* KNaTe [Pnma]: PBE0@PBE calculated energy gap 3.35 eV
* GeSnO4 [C2]: revPBE+D3(BJ) calculated energy gap 2.61 eV
* fluorite-type PtSn2: AM05 calculated energy gap 0.00 eV
* Ca (calcium), (110) film, about 10 Å thick, with Ba for the outermost Ca: PBEsol calculated energy gap 0.00 eV
* Cd5S2Se2Te [I-4m2]: HSEsol calculated energy gap 1.24 eV
* MoO3-II [P21/m], sheet, 1 layer: LDA calculated energy gap 1.59 eV; vs lab value: bulk MoO3 (Pnma): band gap = 2.9 eV
* ordered Na2Si0.5Ge0.5S2O [#8]: PBEsol0 calculated energy gap 4.33 eV
* titanium dioxide(B) [#12], (100)-oriented surface, 17.3 Å film: LDA calculated energy gap 2.82 eV; vs lab value: TiO2 (TiO2 (B), C2/m): band gap = 3.0 eV (n-type)
* ordered CdAl0.5Ga1.5Se4 [#5]: HSE06 calculated energy gap 2.53 eV
* O'3-sodium nickel oxide [#12]: vdW-DF-cx calculated energy gap 0.00 eV
* Na3LiBr3Cl [R3m]: PBE calculated energy gap 4.27 eV
* K2GeF6 [P-3m1]: HSE06@PBE calculated energy gap 8.49 eV
* 3C-silicon carbide, (110)-oriented surface, 7.7 Å film, hydrogen-capped: PBE calculated energy gap 2.06 eV; vs lab value: bulk SiC (3C, F-43m): band gap = 2.2 eV (bulk)
* ZrOS (zirconium oxysulfide) [#198], (001)-oriented surface, 5.7 Å film: PBEsol calculated energy gap 2.27 eV
* ordered Sc0.75In0.25N [#166]: HSE03 calculated energy gap 1.49 eV
* PbSSnTe [#160], (11-20)-oriented surface, 8.6 Å film: r2SCAN calculated energy gap 1.05 eV
* MgPbSSe [#8]: PBE0@PBE calculated energy gap 1.94 eV
* ε-gallium telluride, sheet, 3 layers: PBE+D3(BJ) calculated energy gap 0.61 eV; vs lab value: GaTe (C2/m): band gap = 1.67 eV (nanostructure, 4 layers, room-temperature photoluminescence peak)
* ordered Mg0.25Zn0.75O [#221]: PBE0@PBE calculated energy gap 3.48 eV; vs lab value: Mg0.25Zn0.75O (alloy, P63mc): band gap = 3.83 eV (film, optical absorption)
* GaAl5N6 [P31m], (10-10) surface, 14.1 Å film: PBE0@PBE calculated energy gap 4.87 eV
* AsInPd2 [#31]: r2SCAN calculated energy gap 0.00 eV
* TeO3 (tellurium trioxide) [#62]: PBE calculated energy gap 1.21 eV; vs lab value: TeO3 (R-3c): band gap = 3.1 eV (reanalysis of a published diffuse reflectance spectrum)
* Ba2O6SnZr [#123]: PBEsol calculated energy gap 2.25 eV; vs lab value: BaZr0.5Sn0.5O3 (alloy, Pm-3m): band gap = 4.2 eV (UV-vis diffuse reflectance at room temperature)
* ordered InSe0.75S0.25 [#6], sheet, 2 layers: HSE06@PBE calculated energy gap 1.80 eV
* C5Si4Ti [#160]: PBEsol calculated energy gap 0.93 eV
* ordered NaMgSb0.5As0.5 [#51], (110)-oriented surface, 9.0 Å film: r2SCAN calculated energy gap 1.35 eV
* AgAlCu [#12], (100)-oriented surface, 19.7 Å film: PBEsol calculated energy gap 0.00 eV
* cubic HfO2 [Fm-3m]: HSE03 calculated energy gap 5.08 eV; vs lab value: HfO2 (monoclinic, P21/c): band gap = 5.54 eV (single crystal, optical measurement quoted from earlier work)
* WMoS3Se [Cm]: HSE06@PBE calculated energy gap 1.26 eV
* ordered Hf0.5Ti0.5O2 [#4], (100)-oriented surface, 4.9 Å film: HSE06 calculated energy gap 4.20 eV; vs lab value: Hf0.5Ti0.5O2 (orthorhombic, Pbcn): optical gap = 3.42 eV (film, annealed, indirect allowed transition, XPS Hf:Ti 0.38:0.62, optical absorption)
* ordered HfSe1.5S0.5, sheet: TPSS calculated energy gap 0.61 eV
* Rb2S [Pnma], (010) surface, 10.1 Å film: PBE0@PBE calculated energy gap 3.14 eV